Simulation summary

monoclinic Ba2GeS3 (#15)
functional: r2SCAN
density: 4.142 g cm⁻³
average nearest-neighbor distance: 2.812 Å
lattice constant a: 13.63 Å
unit cell dimension b: 6.317 Å
cell length c: 8.716 Å
angle between the a and c axes of the conventional cell: 108.6 °

U2Fe3Sn (P63/mmc)
functional: r2SCAN
remark: doubtful
DOS near EF (about ±0.4 eV): 1.159 states/eV per atom
degree of spin polarisation around EF: -37.51 %
highest spin magnetic moment among all atomic sites: 2.155 μ_B

orthorhombic Fe3Re5 (#65)
functional: r2SCAN
atomic volume: 13.0 Å³/atom

tetragonal Al3Ir2Ta (#123)
functional: PET-OMat-S (machine-learned potential)
C44: 121.8 GPa
Poisson's ratio νH in the Hill approximation: 0.275
longitudinal wave speed cL in a polycrystal: 5.246 km s⁻¹
transverse sound velocity vt of the polycrystalline aggregate: 2.922 km s⁻¹
elastic-constant Debye temperature TD: 394.9 K

TaCo3Al2 (P4/mmm)
functional: r2SCAN
reflectivity at 589 nm: 50.38 %
optical constant n at 589 nm: 3.129
optical constant n at 193 nm: 1.872
extinction coefficient κ (λ = 193 nm): 2.535

trigonal As4Ga3In3P2 (#156)
functional: r2SCAN
atomic volume: 24.7 Å³/atom

rhombohedral F6NiRb (#166)
functional: optPBE-vdW
magnetization M: 0.12 Bohr magnetons per atom

rhombohedral AuCu3S2 (#155), +1.5% uniaxial strain along [0001]
functional: evGW0@PBEsol
calculated minimum vertical band gap: 1.844 eV

tetragonal NbTe4 (#124), +1.5% biaxial strain in the (100) plane, other dimensions held
functional: HSE06
calculated band-gap energy: 0.00 eV
experimental value: unstrained NbTe4 (P4/mcc): band gap = 0 eV (metallic, no gap)

tetragonal Co2CrNPd (#123)
functional: LDA
DOS near EF (about ±0.2 eV): 1.411 states/eV per atom
degree of spin polarisation around EF: 3.12 %
highest spin magnetic moment among all atomic sites: 0.965 μ_B

tetragonal PSb2Sc4Te (#123)
functional: r²SCAN+SOC
atomic volume: 23.8 Å³/atom

orthorhombic Ba2BiKO5 (#71), -1.5% biaxial strain in the (010) plane
functional: HSE06
lattice constant a: 4.207 Å
unit cell dimension b: 6.561 Å
cell length c: 11.96 Å
density: 6.065 g cm⁻³
average nearest-neighbor distance: 2.316 Å
shortest Bi–neighbor distance in the first coordination shell: 2.089 Å

monoclinic Hg5S4SeTeZn (#6)
functional: r2SCAN
remark: doubtful
ΔHf: -0.28 eV per atom

monoclinic Cu2Si2Zn (#12), -2% biaxial strain in the (001) plane
functional: PBEsol
remark: doubtful
energy difference ΔE with respect to the unstrained lattice: 2.457 meV atom⁻¹

Bi3SbS3 (P21/m)
functional: HSE06
calculated minimum vertical band gap: 1.103 eV

pyrite-type O2Pb (#205), +2% uniaxial strain along [111]
functional: SevenNet-0 (machine-learned potential)
atomic volume: 13.7 Å³/atom
experimental value: unstrained O2Pb (P42/mnm): volume = 13.88 Å³/atom (diffraction)

orthorhombic BaHfS4Sr (#65), +0.5% biaxial strain in the (001) plane
functional: r2SCAN
remark: doubtful
effective mass of electrons: 0.27 mₑ

trigonal Pt3Se6Te2V (#156)
functional: sX-LDA
magnetization M: 0.14 Bohr magnetons per atom

tetragonal Al3Co2 (#139)
functional: r2SCAN
atomic volume: 12.1 Å³/atom

monoclinic FeNi2 (#10), +5.4% shear strain between [010] and [001]
functional: WC
magnetization M: 1.31 Bohr magnetons per atom
experimental value: unstrained FeNi2 (alloy, Fm-3m): saturation moment per atom = 1.444 μB (2 K, SQUID)

LiTiRhGe (F-43m)
functional: r2SCAN
ΔHf: -0.77 eV per atom

monoclinic Cl4Cs2O2U (#12), +1.5% biaxial strain in the (010) plane
functional: r2SCAN
energy difference ΔE with respect to the unstrained lattice: 1.034 meV atom⁻¹
avg. in-plane stress (+ = tension): 0.371 GPa

tetragonal BaCoGa6 (#123), at 5 GPa
functional: r2SCAN
DOS near EF (about ±0.2 eV): 0.431 states/eV per atom

trigonal BiGeLiSe3 (#156)
functional: MS2
ΔHf: -0.54 eV per atom